First-principles data

AgMo (Pm-3m); DFT-PBEsol; calculated band gap 0.00 eV
rock-salt GeS (Fm-3m), at p = 2 GPa; r2SCAN+SOC (remark: doubtful: so small a gap may close between the k-points); calculated band gap 0.06 eV; vs observed: GeS (orthorhombic, Pnma) at ambient pressure: band gap 1.65 eV (direct)
HfS2 (P63/mmc); rev-vdW-DF2 (remark: doubtful: the gap is so narrow that the bands may be crossed or inverted); calculated band gap 0.03 eV; vs observed: HfS2 (CdI2-type layered hexagonal, P-3m1): band gap 2.01 eV (single crystal, 300 K, optical absorption)
PbSiCTe (R3m), at 3 GPa; MS2; calculated band gap 0.00 eV
Ni3Pd (R-3m), without spin polarization; LAK; calculated band gap 0.00 eV
MoWS2Te2, atomically thin sheet; DFT-PBE; calculated band gap 1.09 eV
Cs3Cl2Br (Immm), -3.6% uniaxial deformation along [100]; DFT-HSE06; calculated band gap 5.80 eV
MgPbS2 (P4/mmm); revTPSS; calculated band gap 0.00 eV
AlTc2 (I4/mmm); optB88-vdW; calculated band gap 0.00 eV
CdNaSb (Pnma), ε_biax = -0.8% in the (001) plane; DFT-PBEsol (remark: doubtful: the gap is so narrow that the bands may be crossed or inverted); calculated band gap 0.02 eV
CoCl2, atomically thin sheet, biaxial in-plane strain ε = +3.6%; DFT-HSE06; calculated band gap 4.31 eV
SnSi3O8 (P3m1); HSE06@PBE; calculated band gap 5.23 eV
hexagonal La2O3 (P-3m1), -0.75% uniaxial deformation along [1-100]; DFT (LDA); calculated band gap 3.71 eV; vs observed: unstrained La2O3 (P-3m1): band gap 6.0 eV (approximate)
TiSiO4 (I41md), ε_biax = -0.75% in the (100) plane; DFT (LDA); calculated band gap 1.43 eV
SbAsP2 (P1), +6.75% shear strain between [010] and [100]; DFT-PBE; calculated band gap 0.00 eV
SnRb2Br3I3 (Fmm2); HSEsol; calculated band gap 1.24 eV